Calculated properties

According to r²SCAN, Cs3SbO4 [Pnma] has a density of 4.75 g/cm³, an energy above the lowest-energy combination of other phases of -173 meV per atom and a cohesion energy of 3.71 eV per atom.

At the r2SCAN+rVV10 level, NaHf8BeTe4 [I-4] shows a magnetization M of 0.00 μB per atom.

At the r²SCAN level, the (110) surface of Rb2LiGdH6 [Fm-3m] shows a surface formation energy of 0.26 J/m^2.

At the r²SCAN level, Ni5Sb4O15 [P-3] shows a density of 6.61 g/cm³, an energy above the lowest-energy combination of other phases of 89 meV per atom, a cohesion energy of 4.51 eV per atom and a density of states at the Fermi level of 0.16 per eV per atom.

According to r2SCAN+rVV10, ordered Mg0.2Hg0.8Se0.1S0.9 [P1] has a shear modulus of elasticity of 11 GPa and a Young modulus of 29 GPa.

According to r²SCAN, the (10-10) surface of CuAs [P63/mmc] has a work function φ of 4.73 eV.

At the r²SCAN level, Nb4O9 [P4/m] shows a mean surface energy of the equilibrium morphology of 0.46 J/m^2, a percentage area of the main crystallographic form in the equilibrium habit of 52 %, a Wulff shape flatness of 1, an elongation of the equilibrium morphology of 2.58, a sphericity Ψ of the equilibrium particle shape of 0.83 and a formation energy ΔEf for a 5 nm crystallite of -2.642 eV per atom.

According to r²SCAN, a (111)-oriented Nb2B3 surface [Cmcm] has a surface formation energy of 2.69 J/m^2.

At the r²SCAN level, Tb6N5 [R-3m] (no spin) shows an enthalpy of formation of -1.75 eV per atom.

At the a search for surface states (r2SCAN) level, ZrTe3O8 [Ia-3] (remark: a learned potential puts a cut that couldn't be used 0.10 J/m² lower; the crystal distorts in a learned potential) shows a theoretical portion of the bandgap spanned by surface states of 0.95 eV, a theoretical extent of occupied surface states into the band gap of 0.69 eV and a theoretical energy depth to which empty surface states extend into the bandgap of 0.26 eV.

According to r²SCAN, Ru3IrSi4 [R3] has a density of 9.58 g/cm³, an energy above the lowest-energy combination of other phases of 51 meV per atom, a cohesion energy of 6.21 eV per atom and a density of states at the Fermi level of 0.44 per eV per atom.

At the r²SCAN level, half-Heusler TaPtGa shows a volume per atom of 18.1 Å3/atom.

According to r2SCAN+D4, Ra5Hg3Sb [Cmcm] has an enthalpy of formation of -0.61 eV per atom.

At the HSE06 level, Ra4TiO6 [Amm2] shows a theoretical minimum direct energy gap of 3.38 eV.

At the r2SCAN+rVV10 level, Pt2ZnAl [P21] shows a volume per atom of 14.4 Å3/atom.

At the r²SCAN level, interstitial He in Sc4P3 [I4/mmm] shows a binding energy for single-He insertion of -1.07 eV, a partial atomic volume of a single added He atom of 2.4 Å3 and a change in total magnetic moment of the cell on adding one He atom of 0.00 μ_B.

According to r²SCAN, VGeSi [P3212] has a mean E_vac for a set of vacancies of 1.39 eV.

According to HSE06, Cs3BS3 [P21/c] has a theoretical bandgap energy of 3.53 eV.

According to r2SCAN+U+rVV10, CaPbBi2Mn4Al2O16 [Pm] has a shear modulus of elasticity of 53 GPa and a Young modulus of 136 GPa.

At the r²SCAN level, Sn2Ta2O7 [P41212] shows an enthalpy of formation of -2.39 eV per atom.

According to an estimate of Ce³⁺'s light (PBEsol ΔSCF and a learned potential's force constants, scaled to measurement), Ba4SrH4(CN2)3 [Pba2] has an estimated Ce³⁺ 5d–4f photoluminescence (PL) energy of 1.73 eV.

According to r²SCAN, Sc6B8NCl [R3m] has a compression modulus of 159 GPa.

According to r²SCAN, GdTa3O9 [P21/m] has a compression modulus of 148 GPa.

At the r2SCAN+rVV10 level, ZnAl2Te4 [Pmn21] shows a volume per atom of 30.5 Å3/atom.